Simulation summary

PBEsol predicts that TiVC₂ in P4/mmm has a second-order elastic constant C13 of 122.2 GPa, a second-order elastic constant C33 of 655.9 GPa, a second-order elastic constant C44 of 191.6 GPa, a Poisson's ratio (Hill) of 0.208, a longitudinal sound velocity v_l (polycrystalline) of 10.28 km s⁻¹ and a polycrystalline transverse sound velocity of 6.244 km s⁻¹.
PBEsol gives ZrHfN2 in R-3m a second-order elastic constant C13 of 195.2 GPa, a second-order elastic constant C33 of 436.6 GPa, a second-order elastic constant C44 of 210.3 GPa, a Poisson's ratio (Hill) of 0.252, a longitudinal sound velocity v_l (polycrystalline) of 6.840 km s⁻¹ and a polycrystalline transverse sound velocity of 3.941 km s⁻¹.
PBEsol predicts that Ru₂IrNi in P3m1 has a second-order elastic constant C13 of 193.2 GPa, a second-order elastic constant C33 of 566.1 GPa, a second-order elastic constant C44 of 113.4 GPa, an orientationally averaged unscreened plasma frequency of 6.746 eV, a free-carrier plasma energy in the ab plane of 7.001 eV and an intraband plasma energy for polarisation parallel to the c axis of 6.203 eV.
PBEsol gives Ta₂RuPt in I4/mmm a second-order elastic constant C13 of 204.8 GPa, a second-order elastic constant C33 of 448.1 GPa, a second-order elastic constant C44 of 131.0 GPa, an orientationally averaged unscreened plasma frequency of 6.310 eV, a free-carrier plasma energy in the ab plane of 6.892 eV and an intraband plasma energy for polarisation parallel to the c axis of 4.946 eV.
PBEsol gives Ti₂Li in P6₃/mmc a second-order elastic constant C13 of 52.05 GPa, a second-order elastic constant C33 of 140.2 GPa, a second-order elastic constant C44 of 23.71 GPa, a largest local spin magnetic moment μ_spin of 0.418 μB, a Poisson's ratio (Hill) of 0.334 and a longitudinal sound velocity v_l (polycrystalline) of 5.552 km s⁻¹.
PBEsol gives AlB2-type ScB2 in P6/mmm a second-order elastic constant C13 of 77.27 GPa, a second-order elastic constant C33 of 381.3 GPa, a second-order elastic constant C44 of 194.4 GPa, a Poisson's ratio (Hill) of 0.122, a longitudinal sound velocity v_l (polycrystalline) of 11.22 km s⁻¹ and a polycrystalline transverse sound velocity of 7.357 km s⁻¹.
PBEsol predicts that HfSiC2 in P3m1 has a second-order elastic constant C13 of 133.3 GPa, a second-order elastic constant C33 of 237.8 GPa, a second-order elastic constant C44 of 45.25 GPa, a Poisson's ratio (Hill) of 0.338, a longitudinal sound velocity v_l (polycrystalline) of 5.886 km s⁻¹ and a polycrystalline transverse sound velocity of 2.910 km s⁻¹.
PBEsol predicts that GaBPSb in P3m1 has a second-order elastic constant C13 of 27.06 GPa, a second-order elastic constant C33 of 236.8 GPa, a second-order elastic constant C44 of 47.70 GPa, a Poisson's ratio (Hill) of 0.213, an empirically predicted hardness H_V of 9.892 GPa and a longitudinal sound velocity v_l (polycrystalline) of 5.925 km s⁻¹.
PBEsol predicts that ScAl2N3 in P3m1 has a second-order elastic constant C13 of 92.41 GPa, a second-order elastic constant C33 of 372.2 GPa, a second-order elastic constant C44 of 28.29 GPa, a Poisson's ratio (Hill) of 0.346, a longitudinal sound velocity v_l (polycrystalline) of 8.781 km s⁻¹ and a polycrystalline transverse sound velocity of 4.264 km s⁻¹.
PBEsol gives AlScIn2N4 in R-3m a second-order elastic constant C13 of 99.68 GPa, a second-order elastic constant C33 of 407.8 GPa, a second-order elastic constant C44 of 101.0 GPa, a Poisson's ratio (Hill) of 0.259, a longitudinal sound velocity v_l (polycrystalline) of 7.359 km s⁻¹ and a polycrystalline transverse sound velocity of 4.196 km s⁻¹.
PBEsol predicts that ordered Mg₀.₅Hg₀.₅S in P4̄m2 (-1% uniaxial strain along [001]) has a second-order elastic constant C13 of 51.98 GPa, a second-order elastic constant C33 of 63.04 GPa, a second-order elastic constant C44 of 23.94 GPa, a strain energy E_s of 0.169 meV/atom, a stress along the uniaxial loading direction (positive for tension) of -0.228 GPa and a Poisson's ratio (Hill) of 0.372.
r²SCAN predicts that TiAgGa₂ in I4̄m2 has a second-order elastic constant C13 of 76.75 GPa, a second-order elastic constant C33 of 150.3 GPa, a second-order elastic constant C44 of 38.84 GPa, an orientationally averaged unscreened plasma frequency of 4.990 eV, a free-carrier plasma energy in the ab plane of 4.494 eV and an intraband plasma energy for polarisation parallel to the c axis of 5.857 eV.
PBEsol predicts that NbRuAl₂ in I4̄m2 has a second-order elastic constant C13 of 158.8 GPa, a second-order elastic constant C33 of 217.6 GPa, a second-order elastic constant C44 of 61.39 GPa, an orientationally averaged unscreened plasma frequency of 3.944 eV, a free-carrier plasma energy in the ab plane of 2.784 eV and an intraband plasma energy for polarisation parallel to the c axis of 5.583 eV.
PBEsol predicts that NbSiC₂ in P4̄m2 has a second-order elastic constant C13 of 152.6 GPa, a second-order elastic constant C33 of 313.3 GPa, a second-order elastic constant C44 of 52.77 GPa, an orientationally averaged unscreened plasma frequency of 4.638 eV, a free-carrier plasma energy in the ab plane of 5.002 eV and an intraband plasma energy for polarisation parallel to the c axis of 3.807 eV.
PBEsol predicts that In₂AlP₂Sb in I4̄m2 has a second-order elastic constant C13 of 48.95 GPa, a second-order elastic constant C33 of 81.43 GPa, a second-order elastic constant C44 of 33.80 GPa, a Poisson's ratio (Hill) of 0.302, an empirically predicted hardness H_V of 4.298 GPa and a longitudinal sound velocity v_l (polycrystalline) of 4.646 km s⁻¹.
PBEsol gives InAl₂P₂N in I4̄m2 a second-order elastic constant C13 of 77.24 GPa, a second-order elastic constant C33 of 105.5 GPa, a second-order elastic constant C44 of 51.07 GPa, a Poisson's ratio (Hill) of 0.304, an empirically predicted hardness H_V of 6.653 GPa and a longitudinal sound velocity v_l (polycrystalline) of 6.383 km s⁻¹.
PBE predicts that BeZnS2 in P3m1 has a second-order elastic constant C13 of 40.63 GPa, a second-order elastic constant C33 of 179.9 GPa, a second-order elastic constant C44 of 37.36 GPa, a Poisson's ratio (Hill) of 0.269, a longitudinal sound velocity v_l (polycrystalline) of 6.412 km s⁻¹ and a polycrystalline transverse sound velocity of 3.605 km s⁻¹.
PBEsol predicts that HfMoN2 in P-6m2 has a second-order elastic constant C13 of 224.1 GPa, a second-order elastic constant C33 of 496.8 GPa, a second-order elastic constant C44 of 118.1 GPa, an orientationally averaged unscreened plasma frequency of 4.046 eV, a free-carrier plasma energy in the ab plane of 4.237 eV and an intraband plasma energy for polarisation parallel to the c axis of 3.633 eV.
PBEsol predicts that RhIrAl₂ in P4/mmm has a second-order elastic constant C13 of 180.4 GPa, a second-order elastic constant C33 of 327.9 GPa, a second-order elastic constant C44 of 129.4 GPa, a Poisson's ratio (Hill) of 0.300, a longitudinal sound velocity v_l (polycrystalline) of 5.828 km s⁻¹ and a polycrystalline transverse sound velocity of 3.112 km s⁻¹.
PBEsol predicts that rutile SnO2 in P42/mnm has a second-order elastic constant C13 of 142.4 GPa, a second-order elastic constant C33 of 401.6 GPa, a second-order elastic constant C44 of 88.79 GPa and a Poisson's ratio (Hill) of 0.302. In the lab, SnO2 (P42/mnm) shows a C13 of 155.5 GPa (single crystal), a C33 of 449.6 GPa (single crystal), a C44 of 103.1 GPa (cassiterite (rutile structure), 298 K) and a Poisson's ratio of 0.29 (single crystal, Voigt-Reuss-Hill average of ultrasonic elastic constants).
PBEsol predicts that ordered AlP₀.₅Sb₀.₅ in P4̄m2 (-0.75% uniaxial strain along [001]) has a second-order elastic constant C13 of 51.72 GPa, a second-order elastic constant C33 of 98.54 GPa, a second-order elastic constant C44 of 45.40 GPa, a strain energy E_s of 0.284 meV/atom, a stress along the uniaxial loading direction (positive for tension) of -0.488 GPa and a Poisson's ratio (Hill) of 0.275.
PBEsol gives MgBeSe2 in P3m1 a second-order elastic constant C13 of 36.24 GPa, a second-order elastic constant C33 of 130.4 GPa, a second-order elastic constant C44 of 16.58 GPa, a Poisson's ratio (Hill) of 0.325, a longitudinal sound velocity v_l (polycrystalline) of 4.896 km s⁻¹ and a polycrystalline transverse sound velocity of 2.495 km s⁻¹.
PBEsol gives ScAlN2 in P4/mmm a second-order elastic constant C13 of 133.1 GPa, a second-order elastic constant C33 of 405.1 GPa, a second-order elastic constant C44 of 202.3 GPa, a Poisson's ratio (Hill) of 0.189, a longitudinal sound velocity v_l (polycrystalline) of 10.54 km s⁻¹ and a polycrystalline transverse sound velocity of 6.526 km s⁻¹.
LDA gives TiSi2C3 in I-4m2 a second-order elastic constant C13 of 145.0 GPa, a second-order elastic constant C33 of 336.1 GPa, a second-order elastic constant C44 of 66.66 GPa, a Poisson's ratio (Hill) of 0.322, a longitudinal sound velocity v_l (polycrystalline) of 9.499 km s⁻¹ and a polycrystalline transverse sound velocity of 4.864 km s⁻¹.